{"formula": "marcasite-type FeP2", "sg": "Pnnm", "case": "(110) surface, ending in P over P and 2 Fe", "xc": "r²SCAN", "work function [eV]": 4.84}
{"formula": "orthorhombic CoMoTeO6", "sg": "P2_12_12", "xc": "r²SCAN+U+rVV10", "volume [Å³/atom]": 12.8, "measured": "volume = 13.04 Å³/atom (298 K, diffraction)"}